DFT results

Sr2BiSbO6 in R-3, at 2 GPa; HSE06; calculated band gap: 3.4 eV
Zr3C2N in I4/mmm; SCAN (remark: doubtful: it includes the strain energy of another functional's geometry); energy of formation: -1.4 eV per atom
In₂Al₃P₄Sb in #1; HSE06; mean distance from Al to its 4 nearest neighbours: 2.445 Å
VSi in #62, in the TiSi lattice; r2SCAN (remark: without LO-TO splitting); top optical phonon: 403 cm⁻¹
W₃Ta in #71, +2% (001) biaxial strain, out-of-plane dimension fixed; HSE06; density of states within about 0.2 eV of the Fermi level: 0.300 states/eV per atom; mean Fermi velocity: 8.259 10⁵ m/s; energy relative to the unstrained cell: 25.89 meV/atom; mean in-plane stress, positive in tension: 12.24 GPa
Ni₄PdMn in #216; vdW-DF-cx; volume: 12 Å³ per atom
Ca₂GeTe₃ in #164; HSE06; calculated smallest direct gap: 2.135 eV
NiPtAl4 in P4/mmm; LDA; volume: 16 Å³ per atom
Cu₂LiKBr₄ in #23; PET-OMAD-S (machine-learned potential); volume: 27 Å³ per atom
PtNb₂ in #140; HSE12; volume: 17 Å³ per atom
AlB2-type MgB2 in P6/mmm; optB88-vdW; volume: 10 Å³ per atom [experiment: volume 9.68 Å³/atom (diffraction)]
MoBa₃O₆ in #12, biaxially strained by +1.5% in the (001) plane; PBEsol; lowest optical phonon at the zone centre (negative if imaginary): 39.91 cm⁻¹; mean electronic relative permittivity: 4.929; long-wavelength refractive index (mean over directions): 2.220